La2Mo3O12 (C2/c): theory against experiment

Density
- expt.: 4.77 g/cm³ (289 K)
- calculated, r2SCAN+U: 4.87 g/cm³
- calculated, r2SCANh: 4.89 g/cm³
- calculated, HSE06: 4.82 g/cm³
- calculated, r2SCAN: 4.87 g/cm³

Band gap
- expt.: 3.6 eV (crystalline La2Mo3O12 with isolated MoO4 tetrahedra, powder, diffuse reflectance)
- calculated, PBE0: 5.87 eV
- calculated, DD-r2SCANH with spin-orbit coupling: 6.24 eV
- calculated, HSE06: 5.10 eV
- calculated, r2SCAN+U: 4.07 eV
- calculated, r2SCAN: 4.03 eV
- calculated, r2SCANh: 4.95 eV

Formation energy
- expt.: -4324 kJ/mol, or -2.636 eV/atom (formation enthalpy, monoclinic)
- calculated, r2SCANh: -2.723 eV/atom
- calculated, r2SCAN: -2.736 eV/atom
- calculated, r2SCAN+U: -2.639 eV/atom
- calculated, HSE06: -2.561 eV/atom

Volume
- expt.: 15.21 Å³/atom (diffraction)
- calculated, r2SCAN+U: 15.2 Å³/atom
- calculated, r2SCANh: 15.13 Å³/atom
- calculated, r2SCAN: 15.2 Å³/atom
- calculated, HSE06: 15.34 Å³/atom